Simulation summary

Experiment gives As2S3 (P21/c) a volume of 23.38 Å³/atom (diffraction). According to r²SCAN+D3(BJ), diarsenic trisulfide [Pnma, No. 62] has a volume of 21.9 Å³ per atom.